{"compound": "Cu2CdSnTe4", "space_group": "I-42m", "system": "-0.8% uniaxial strain along [001]", "method": "HSE06", "mean atomic volume [A^3/atom]": 30.4}
{"compound": "tetragonal SrCdF4", "space_group": "I41/a, #88", "method": "PBEsol", "mean atomic volume [A^3/atom]": 14.6}
{"compound": "KNaTiF6", "space_group": "P312", "system": "+2% biaxial strain in the (10-10) plane", "method": "LDA", "mean atomic volume [A^3/atom]": 15.4}
{"compound": "orthorhombic ordered Ga0.5Al0.5As0.25P0.5Sb0.25", "space_group": "Cmm2, #35", "method": "HISS", "mean atomic volume [A^3/atom]": 22.7}
{"compound": "Zr2GaO", "space_group": "Cm", "method": "HISS", "mean atomic volume [A^3/atom]": 15.7}
{"compound": "orthorhombic InAl2P2Sb", "space_group": "Imm2, #44", "method": "PET-MAD-S 1.6 (machine-learned potential)", "mean atomic volume [A^3/atom]": 24.8}
{"compound": "trigonal Sn3Ge4C", "space_group": "P3m1, #156", "method": "PET-OMAD-S (machine-learned potential)", "mean atomic volume [A^3/atom]": 23.7}
{"compound": "orthorhombic LiNO2", "space_group": "Imm2, #44", "method": "MACE-MPA-0 (machine-learned potential)", "mean atomic volume [A^3/atom]": 10.7}
{"compound": "1T-PdSe2", "method": "r2SCAN+rVV10", "mean atomic volume [A^3/atom]": 19.9, "lab value": "PdSe2 (Pbca): volume 21.20 Å³/atom (diffraction)"}
{"compound": "orthorhombic ordered Ba0.75Ca0.25Te", "space_group": "Cmmm, #65", "system": "biaxially strained by -1% in the (001) plane", "method": "optB88-vdW", "mean atomic volume [A^3/atom]": 40.3}
{"compound": "trigonal RbCaSbI6", "space_group": "P312, #149", "method": "HSE06", "mean atomic volume [A^3/atom]": 49.8}
{"compound": "monoclinic CsI2", "space_group": "C2/m, #12", "method": "LDA", "mean atomic volume [A^3/atom]": 48.3}